First-principles data

| compound | space group | case | theory | remark | calculated band gap [eV] | observed |
|---|---|---|---|---|---|---|
| SnPS<sub>3</sub> | P2<sub>1</sub>/c | - | PBE0@PBE | - | 3.16 | - |
| Al<sub>3</sub>Co<sub>4</sub>Si | R3 | (0001) plane strained biaxially by +1.6%, remaining dimensions unchanged | DFT-LDA | - | 0.00 | - |
| ordered Mg<sub>0.5</sub>Zn<sub>0.5</sub>O | P3m1 | +2% equibiaxial strain in (0001) | DFT (PBEsol) | - | 1.50 | Mg0.5Zn0.5O (alloy): band gap 4.5 eV (film) |
| SnPt<sub>2</sub>Cr<sub>2</sub>Sb | R3m | - | DFT (PBEsol) | not the ground state | 0.00 | - |
| NbTi<sub>2</sub>N<sub>3</sub> | P-3m1 | uniaxially strained by +0.75% along [0001] | DFT (PBE) | - | 0.00 | - |
| KMo2AgC2 | P-6m2 | -1.5% uniaxial strain along [0001] | RPBE | - | 0.00 | - |
| PbSc<sub>2</sub>CuO<sub>6</sub> | P-6m2 | - | HSEsol | - | 0.00 | - |
| Ti<sub>2</sub>CCd MAX phase | - | - | r2SCAN meta-GGA | - | 0.00 | - |
| MoW<sub>3</sub>S<sub>2</sub>Te<sub>6</sub> | Pm | P = 1 GPa | vdW-DF-cx | - | 0.00 | - |
| Sn₂CaBaO₆ | No. 123 | - | HSE06+D3(BJ) | - | 2.48 | - |
| spinel Ga<sub>2</sub>ZnO<sub>4</sub> | - | uniaxially strained by +2.4% along [111] | HSE06@PBE | - | 4.12 | - |
| TiZrBa<sub>2</sub>O<sub>6</sub> | Fm-3m | (001) plane strained biaxially by +1.5%, remaining dimensions unchanged | B3LYP | - | 4.11 | unstrained TiZrBa2O6 (alloy, Pm-3m): band gap 3.3 eV (diffuse reflectance) |
| Cr<sub>2</sub>ZnO<sub>4</sub> | I4<sub>1</sub>/amd | - | HSE06 hybrid DFT | - | 4.34 | - |
| KI | - | freestanding sheet | DFT (PBE) | - | 4.06 | - |
| BiSbTe<sub>3</sub> | - | freestanding sheet | DFT (PBE) | - | 0.82 | - |
| PbBr<sub>2</sub> | P3m1 | - | DFT-LDA | - | 2.15 | PbBr2 (Pnma): band gap 4.23 eV (from exciton spectrum) |